Calculated properties

Within r2SCAN, the (11-20) face of tungsten diboride (WB2) (space group R-3m) (slab thickness = 4.5 Å) is found to have a surface energy σ of 3.0 J/m². Within PET-MAD-S 1.6 (machine-learned potential), the neutral Ag vacancy (site 3 of 3) in Ca4MgAg3 (space group P4/mmm) (32-site supercell, all Δμ = 0 relative to the elemental phases) is found to have a formation enthalpy of 0.8 eV. Within HSE06, the neutral Ir vacancy (site 3 of 3) in Hf2Ir5Pt (space group Pbam) (32-site supercell) is found to have an electronic density of states near the Fermi level (within about 0.4 eV) of 0.437 states/eV per atom. Se substituting for Te in CsRbTe (space group P4/nmm) (1 in 8) was studied in CAM-B3LYP, where its calculated largest energy gap near the Fermi level equals 5.025 eV and its calculated E_gap (HOMO-LUMO) equals 5.025 eV. A neutral O interstitial in ZnAl (space group P4/nmm) (32-atom cell, Al-rich) was studied in SevenNet-0 (machine-learned potential), where its formation enthalpy equals -3.2 eV. the (11-20) LiBeAs surface (space group P63mc) (slab thickness = 3.8 Å) was studied in EV93, where its calculated band gap equals 1.1 eV. Within HSE06, TiO2-II (space group Pbcn) is found to have a calculated largest energy gap near the Fermi level of 4.239 eV and a calculated E_gap (HOMO-LUMO) of 4.239 eV. In experiments on TiO2 (Pbcn), the band gap is 3.18 eV (powder, nanostructure, valence-loss EELS and UV-VIS diffuse reflectance). Within HSE06, the (100) Pu2Ni2In surface (space group P4/mbm) (slab thickness = 7.1 Å) (remark: not the ground state) is found to have a net spin moment of 2.1 μB per atom. A sheet of Mo2SSeTe2 (space group Cm) (4 layers) was studied in SCAN+rVV10 (remark: doubtful), where its EA equals 4.4 eV. Within PBEsol, Fe substituting for Ir in Ir2NiGa (space group Fm-3m) (1 in 16) is found to have an electronic density of states near the Fermi level (within about 0.4 eV) of 0.949 states/eV per atom, a spin polarization ratio near the Fermi energy of -18.22 %, a net μ_spin per cell of 12.95 Bohr magnetons and a maximum atom-resolved spin moment of 2.616 Bohr magnetons. Within PBEsol, P replacing As (site 6 of 6) in In5GaAs6 (space group P3m1) (substituted fraction x = 1/18) is found to have a calculated E_gap (HOMO-LUMO) of 0.000 eV. the (001) CrIr4 surface (space group I4/m) (slab thickness = 9.4 Å) was studied in LDA, where its calculated band gap equals 0.0 eV.